r2SCAN meta-GGA predicts that Ta5Ru (C2/m) (+1.5% uniaxial strain along [010]) has an a-axis length of 10.26 Å, a lattice constant b of 3.292 Å, a unit-cell parameter c of 6.468 Å, a theoretical density of 16.17 g/cc, an average nearest-neighbour interatomic distance of 2.785 Å and a shortest Ta–X distance (X in the first shell) of 2.779 Å.

DFT (PBEsol) gives RhPt (R3̄m) an a-axis length of 2.722 Å, a unit-cell parameter c of 26.73 Å, a theoretical density of 17.31 g/cc and an average nearest-neighbour interatomic distance of 2.673 Å.

r2SCAN meta-GGA predicts that MgRhPtAl (F4̄3m) has an a-axis length of 6.098 Å, a theoretical density of 10.23 g/cc and an average nearest-neighbour interatomic distance of 2.641 Å.

r2SCAN meta-GGA predicts that orthorhombic perovskite YInO₃ (at 4.5 GPa) has an a-axis length of 5.787 Å, a lattice constant b of 7.994 Å, a unit-cell parameter c of 5.443 Å, a theoretical density of 6.640 g/cc, an average nearest-neighbour interatomic distance of 2.150 Å and a shortest In–X distance (X in the first shell) of 2.120 Å.

r²SCAN+D3(BJ) predicts that SnBr₂I₂ (C2/c) (at 1.5 GPa) has an a-axis length of 12.92 Å, a lattice constant b of 5.699 Å, a unit-cell parameter c of 10.98 Å, a theoretical density of 4.877 g/cc, an average nearest-neighbour interatomic distance of 2.546 Å and a shortest Br–X distance (X in the first shell) of 2.471 Å. As measured, SnBr2I2 (phase not stated) at ambient pressure has a density of 3.631 g/cm³ (288 K).

r2SCAN meta-GGA gives BaBiBS4 (C2/m) an a-axis length of 15.17 Å, a lattice constant b of 6.268 Å, a unit-cell parameter c of 7.677 Å, a theoretical density of 4.503 g/cc, an average nearest-neighbour interatomic distance of 2.208 Å and a β angle of the conventional unit cell of 101.3 °. When it is measured, a = 14.989, b = 6.246, c = 7.559 Å (single crystal, 293 K, single-crystal diffraction, on the paper's own axes).

DFT (PBEsol) predicts that ZnInAl (P4/nmm) (remark: doubtful: the k-mesh, or the interpolation on it, may be too coarse) has an a-axis length of 4.052 Å and a unit-cell parameter c of 6.886 Å.

r2SCAN meta-GGA predicts that V₃Cr (Immm) has an a-axis length of 2.927 Å, a lattice constant b of 4.160 Å, a unit-cell parameter c of 8.345 Å, a theoretical density of 6.693 g/cc and an average nearest-neighbour interatomic distance of 2.493 Å.

r2SCAN meta-GGA predicts that MgCu₂SbS₄ (I4̄2m) has an a-axis length of 5.577 Å, a unit-cell parameter c of 10.96 Å, a theoretical density of 3.912 g/cc and an average nearest-neighbour interatomic distance of 2.356 Å.

r2SCAN meta-GGA gives IrAl₂ (Immm) an a-axis length of 2.915 Å, a lattice constant b of 3.603 Å, a unit-cell parameter c of 8.006 Å, a theoretical density of 9.723 g/cc and an average nearest-neighbour interatomic distance of 2.612 Å.

r2SCAN meta-GGA predicts that monoclinic Ga₂O₃ ((010)-plane biaxial strain: +1.5%) has an a-axis length of 12.47 Å, a lattice constant b of 3.022 Å, a unit-cell parameter c of 5.915 Å, a theoretical density of 5.753 g/cc, an average nearest-neighbour interatomic distance of 1.880 Å and a shortest O–X distance (X in the first shell) of 1.847 Å. Measurements on Ga2O3 (C2/m) find a = 4.982, c = 13.433 Å (298 K, on the paper's own axes). Measurements on unstrained Ga2O3 (beta, C2/m) find a density of 5.88 g/cm³.

r2SCAN meta-GGA predicts that LaYGaGe (C2) has an a-axis length of 4.453 Å, a lattice constant b of 11.21 Å, a unit-cell parameter c of 4.083 Å, a theoretical density of 6.035 g/cc, an average nearest-neighbour interatomic distance of 2.870 Å and a mean interatomic distance between gallium and its 2 nearest neighbouring atoms of 2.634 Å.

r2SCAN meta-GGA gives RbLiCl2 (P4/nmm) (+0.8% uniaxial strain along [001]) an a-axis length of 4.763 Å, a unit-cell parameter c of 9.233 Å, a theoretical density of 2.589 g/cc, an average nearest-neighbour interatomic distance of 2.622 Å, a shortest Rb–X distance (X in the first shell) of 3.307 Å and a maximum first-shell bond length around rubidium of 3.935 Å.

r2SCAN meta-GGA predicts that wurtzite ZnSe (P63mc) has an a-axis length of 3.999 Å, a unit-cell parameter c of 6.572 Å, a theoretical density of 5.266 g/cc, an average nearest-neighbour interatomic distance of 2.453 Å and a mean interatomic distance between selenium and its 4 nearest neighbouring atoms of 2.454 Å. As measured, it has a = 4.003, c = 6.54 Å (single crystal) and a density of 5.26 g/cm³ (wurtzite, 300 K).

r2SCAN meta-GGA gives VRh (Cmmm) an a-axis length of 5.736 Å, a lattice constant b of 6.692 Å, a unit-cell parameter c of 2.788 Å, a theoretical density of 9.549 g/cc, an average nearest-neighbour interatomic distance of 2.481 Å and a shortest V–X distance (X in the first shell) of 2.331 Å.

r2SCAN meta-GGA gives LaCo₂Ge₂ (I4/mmm) an a-axis length of 4.024 Å, a unit-cell parameter c of 10.50 Å, a theoretical density of 7.853 g/cc, an average nearest-neighbour interatomic distance of 2.506 Å and a mean interatomic distance between germanium and its 4 nearest neighbouring atoms of 2.335 Å. Measurements on it find a = 4.11, c = 10.26 Å (powder X-ray diffraction).

r2SCAN meta-GGA gives Sc3InN4 (I4/mmm) (at 6 GPa) an a-axis length of 4.506 Å, a unit-cell parameter c of 9.038 Å, a theoretical density of 5.534 g/cc, an average nearest-neighbour interatomic distance of 2.227 Å, a shortest Sc–X distance (X in the first shell) of 2.183 Å and a maximum first-shell bond length around scandium of 2.260 Å.

r2SCAN meta-GGA predicts that ScNi (Pm-3m) has an a-axis length of 3.147 Å, a theoretical density of 5.523 g/cc and an average nearest-neighbour interatomic distance of 2.725 Å. Experiment gives it a = 3.171 Å (polycrystal, X-ray diffraction).

r2SCAN meta-GGA predicts that Si6GeCSn4 (C2) has an a-axis length of 5.651 Å, a lattice constant b of 17.07 Å, a unit-cell parameter c of 5.650 Å, a theoretical density of 4.435 g/cc, an average nearest-neighbour interatomic distance of 2.304 Å and a β angle of the conventional unit cell of 90.28 °.

r2SCAN meta-GGA predicts that Sn₂GeSi (P4̄m2) (at 4 GPa) has an a-axis length of 4.213 Å, a unit-cell parameter c of 5.935 Å, a theoretical density of 5.329 g/cc, an average nearest-neighbour interatomic distance of 2.569 Å, a shortest Ge–X distance (X in the first shell) of 2.592 Å and a maximum first-shell bond length around germanium of 2.592 Å.

r2SCAN meta-GGA predicts that SnGe5 (Cm) has an a-axis length of 7.143 Å, a lattice constant b of 4.128 Å, a unit-cell parameter c of 10.11 Å, a theoretical density of 5.365 g/cc, an average nearest-neighbour interatomic distance of 2.486 Å and a mean interatomic distance between tin and its 4 nearest neighbouring atoms of 2.596 Å.

HSE06 hybrid DFT gives arsenopyrite-type IrN₂ (+1.2% strain applied along the [010] axis) an a-axis length of 4.794 Å, a lattice constant b of 4.930 Å, a unit-cell parameter c of 4.835 Å, a theoretical density of 13.45 g/cc, an average nearest-neighbour interatomic distance of 1.622 Å and a shortest Ir–X distance (X in the first shell) of 2.030 Å.

HSE06 hybrid DFT gives Cs3Au2I (Immm) (-3% uniaxial strain along [001]) an a-axis length of 5.457 Å, a lattice constant b of 7.626 Å, a unit-cell parameter c of 15.62 Å, a theoretical density of 4.697 g/cc, an average nearest-neighbour interatomic distance of 3.734 Å and a shortest Cs–X distance (X in the first shell) of 3.710 Å.

r2SCAN meta-GGA predicts that Ga₅Al₃N₇P (P3m1) has an a-axis length of 3.227 Å, a unit-cell parameter c of 21.29 Å, a theoretical density of 4.830 g/cc and an average nearest-neighbour interatomic distance of 1.946 Å.

HSE06 hybrid DFT gives Al₇As₂Sb₅ (R3m) (+1% strain applied along the [112̄0] axis) an a-axis length of 4.269 Å, a unit-cell parameter c of 73.05 Å, a theoretical density of 4.068 g/cc, an average nearest-neighbour interatomic distance of 2.579 Å, a shortest As–X distance (X in the first shell) of 2.470 Å and a maximum first-shell bond length around arsenic of 2.578 Å.

HSE06 hybrid DFT gives alpha-SnS (Pnma) (+3% biaxial strain in the (001) plane) an a-axis length of 11.74 Å, a lattice constant b of 4.084 Å, a unit-cell parameter c of 4.320 Å, a theoretical density of 4.836 g/cc, an average nearest-neighbour interatomic distance of 2.600 Å and a shortest Sn–X distance (X in the first shell) of 2.600 Å. When SnS (Pnma) is measured, a = 11.4, b = 4.091, c = 4.21 Å (diffraction, on the paper's own axes). When unstrained SnS (herzenbergite, Pnma) is measured, the density is 5.22 g/cm³.

HSE06 hybrid DFT predicts that FeRu₃Ga₁₂ (Amm2) has an a-axis length of 6.645 Å, a lattice constant b of 9.035 Å, a unit-cell parameter c of 9.062 Å, a theoretical density of 7.298 g/cc, an average nearest-neighbour interatomic distance of 2.416 Å and a shortest Ru–X distance (X in the first shell) of 2.406 Å.

r2SCAN meta-GGA gives SnGe₄C (P3m1) an a-axis length of 3.884 Å, a unit-cell parameter c of 9.692 Å, a theoretical density of 5.523 g/cc and an average nearest-neighbour interatomic distance of 2.276 Å.

r2SCAN meta-GGA gives Ca6Ni3Pd2Rh (Immm) (remark: doubtful: the k-mesh, or the interpolation on it, may be too coarse) an a-axis length of 4.873 Å, a lattice constant b of 6.840 Å and a unit-cell parameter c of 14.59 Å.

r2SCAN meta-GGA predicts that SrNiGe3 (I4mm) has an a-axis length of 4.363 Å, a unit-cell parameter c of 9.975 Å, a theoretical density of 6.371 g/cc and an average nearest-neighbour interatomic distance of 2.547 Å.

r2SCAN meta-GGA predicts that InGa₃N₃As (P3m1) has an a-axis length of 3.456 Å, a unit-cell parameter c of 11.54 Å, a theoretical density of 6.129 g/cc and an average nearest-neighbour interatomic distance of 2.042 Å.

DFT (PBEsol) predicts that Cs2Ga2BrCl5 (P1) (-1% biaxial strain in the (001) plane) has an a-axis length of 6.124 Å, a lattice constant b of 7.150 Å, a unit-cell parameter c of 8.351 Å, a theoretical density of 3.254 g/cc, an average nearest-neighbour interatomic distance of 2.509 Å and a shortest Cs–X distance (X in the first shell) of 3.488 Å.